Computed values

tetragonal Cu₄KS₃ in P4/mmm, No. 123
functional: SCAN
V/N: 17.1 Å^3/atom

InGaSb2N4 in R3m, on the lattice of InGaAl2N4
functional: PBE
⟨d_NN⟩: 1.975 Å
average distance from the Sb site to its 4 nearest neighbors: 2.196 Å

cinnabar-type HgTe
functional: PET-MAD-S 1.6+D3(BJ) (machine-learned potential)
C44: 18.63 GPa
polycrystalline Poisson's ratio ν (Hill average): 0.253
measured: HgTe (F-43m): Poisson's ratio = 0.344 (isotropic average of measured elastic constants)

trigonal Cu₂GaO₄Sc in P-3m1, No. 164
functional: PBE
conduction-band effective mass: 0.46 m_e